According to revPBE+D3(BJ), a 2D form of BiSbSe₃ (#12) (2 layers) has an ionization potential of 5.29 eV.
At the GGA-PBEsol level, the (001) surface of pyrite-type PtSb2 (Pa-3) (6.5 Å film) shows an ionization potential of 4.63 eV.
Experiment gives KI (Fm-3m) an ionisation energy of 7.3 eV (photoemission threshold). According to GGA-PBE, the (001) surface of KI (Fm-3m) (7.0 Å film) has an ionization potential of 5.79 eV.
At the GGA-PBEsol level, a Ge_P center in a sheet of phosphorus (1 in 32) shows an ionization potential of 5.69 eV.
According to BLYP, antifluorite magnesium silicide (1 1 0) (11.2 Å film) has an ionization potential of 3.66 eV.
At the GGA-PBE level, lithium gallium selenide (11-20) (#160) (16.2 Å film) shows an ionization potential of 5.48 eV.
At the GGA-PBE level, ferroelectric sodium nitrite (1 1 0) (8.9 Å film) shows an ionization potential of 5.61 eV.
According to PBE+D3, a 2D form of BiSbSeTe₂ (#160) (2 layers) (remark: doubtful) has an ionization potential of 4.85 eV.
At the GGA-PBEsol level, the (11-20) surface of gallium aluminum nitride GaAlN₂ (#160) (9.4 Å film) shows an ionization potential of 5.74 eV.
According to HSE06@PBE, zirconia (1 0 1) (#137) (11.8 Å film) has an ionization potential of 8.00 eV.
According to PBE+D3, the (11-20) surface of CdZnSeTe (R3m) (6.4 Å film) has an ionization potential of 5.42 eV.
At the PBE+D4 level, Ga₂NP (11-20) (#160) (5.3 Å film) shows an ionization potential of 5.17 eV.
At the TPSS level, cubic lithium sulfide (1 1 1) (9.9 Å film) shows an ionization potential of 4.72 eV.
According to PBE+D3(BJ), the (010) surface of B2NAs (C2/m) (5.3 Å film) has an ionization potential of 5.09 eV.
According to GGA-PBEsol, the (1 1 0) surface of cadmium palladium oxide CdPdO₂ (#53) (3.5 Å film) has an ionization potential of 5.50 eV.
As measured, MoS2 (2H monolayer, P63/mmc) has an ionisation energy of 6.02 eV (monolayer, UPS). At the HSE level, a 2D form of rhombohedral molybdenum disulfide (2 layers) (remark: doubtful) shows an ionization potential of 5.86 eV.
According to PBE+D3(BJ), the (11-20) surface of In2NAs (P3m1) (5.8 Å film) has an ionization potential of 4.92 eV.
At the HSE06@PBE level, a 2D form of In₂SeTe (#160) (1 layer) (remark: doubtful) shows an ionization potential of 5.66 eV.
At the GGA-PBEsol level, a 2D form of hafnium titanium sulfide HfTiS₄ (#10) (1 layer) shows an ionization potential of 6.09 eV.
According to PBE+D3(BJ), a sheet of ZrSn3Se8 (P-3m1) (2 layers) has an ionization potential of 5.97 eV.
At the r²SCAN level, a 2D form of boron nitride (#187) (2 layers) (remark: doubtful) shows an ionization potential of 6.10 eV.
Measurements on Ge2SSe (alloy, Pnma) find an ionisation energy of 5.6 eV (XPS). At the rVV10 level, a sheet of Ge2SSe (Pmc21) (3 layers) (remark: doubtful) shows an ionization potential of 4.69 eV.
According to rev-vdW-DF2, a 2D form of Bi₂GeTe₄ (#160) (1 layer) (remark: doubtful) has an ionization potential of 4.81 eV.
According to GGA-PBEsol, the (001) surface of FeSe2 (Pa-3) (11.4 Å film) (remark: doubtful) has an ionization potential of 4.84 eV.